DFT results

compound & space group & system & method & remark & result & observed \\
\hline
monoclinic Cu$_2$Li$_3$O$_4$ & C2/m & neutral N in an interstitial position, periodic cell with 27 atoms & PBEsol & - & maximum host-atom displacement 0.779 Å & - \\
OsO2 & P42/mnm & neutral Os vacancy, 24-atom cell & LDA & - & average DOS within approximately ±0.4 eV of the Fermi level 0.613 states/eV per atom & - \\
monoclinic TaNbO$_4$ & Cm & atomically thin sheet, 2L & PBE+D3(BJ) & - & average DOS within approximately ±0.2 eV of the Fermi level 0.516 states/eV per atom & - \\
Cu2GeSe3 & Cc & neutral Se vacancy (site 3 of 3), 36-atom cell, from the pure elements & PET-MAD-S 1.6 (machine-learned potential) & - & defect formation energy 1.70 eV & - \\
(0001) α-quartz silica surface & - & thickness t = 7.3 Å & PBEsol & - & VBM depth below vacuum 8.49 eV & SiO2 (amorphous): ionisation energy = 9.4 eV \\
CdS (cadmium sulfide) & - & film with its surfaces parallel to the (110) planes, ca. 10 Å thick, outermost sulfur exchanged for oxygen & HSE06@PBE & - & computed minimum direct band gap 1.643 eV & - \\
(100) orthorhombic PtRuRe$_2$Si$_2$ surface & Pmn2$_1$ & thickness t = 5.9 Å & PBEsol & - & average nearest-neighbor distance 2.407 Å; separation of the film's two opposite outermost atomic planes 4.538 Å; shortest nearest-neighbor distance 2.279 Å & - \\
In2GaAlO6 & R-3 & - & PBEsol & without LO-TO splitting & highest Γ-point phonon frequency 670 1/cm & - \\
potassium sodium cobalt fluoride (KNa2CoF6) & Fm-3m & - & PBEsol & doubtful & average DOS within approximately ±0.4 eV of the Fermi level 0.448 states/eV per atom; spin polarization ratio near the Fermi energy -75.51 % & - \\
(010) monoclinic GeSi$_3$C$_3$Sn surface & Cm & thickness t = 10.3 Å & PBEsol & - & surface energy per unit area 1.89 J m⁻² & - \\
Ga2TeSe & - & sheet, under +0.5% of biaxial strain in its plane & PBE & doubtful & electron affinity 4.42 eV & - \\
beta-beryllium oxide & - & neutral O monovacancy, periodic cell with 32 atoms & HSE06 & - & computed largest gap near E$_F$ 5.771 eV; computed ε(lowest unoccupied) − ε(highest occupied) 5.771 eV & undoped BeO (wurtzite, P63mc): band gap = 10.6 eV \\
Fe4Ni & Fmmm & (010) surface, 7.8 Å film & PET-OMat-S (machine-learned potential) & - & surface energy per unit area 2.38 J m⁻² & - \\
monoclinic Mo$_4$STe$_7$ & Pm & atomically thin sheet, layer count 1 & vdW-DF-cx & doubtful & workfunction 4.48 eV & - \\
rhombohedral AlScY$_2$O$_6$ & R3 & - & PBEsol & - & harmonic mean of the directional hole effective masses 1.757 m_0; shear modulus (VRH average) 71.45 GPa; aggregate Young's modulus Y (VRH) 188.0 GPa; frequency of the highest optical mode at Γ in the computed cell 634.5 1/cm; ΔH$_{mix}$ relative to YAlO$_3$ (R$\bar{3}$) and YScO$_3$ (R$\bar{3}$) 13.30 meV/atom; Hill-averaged Poisson ratio 0.316 & - \\
monoclinic Ge$_2$Si$_3$ & Cm & P substitutional on Si (next to 1 Ge and 3 Si), 1-in-18 replacement & PBEsol & - & ΔE$_{sub}$ 0.37 eV & - \\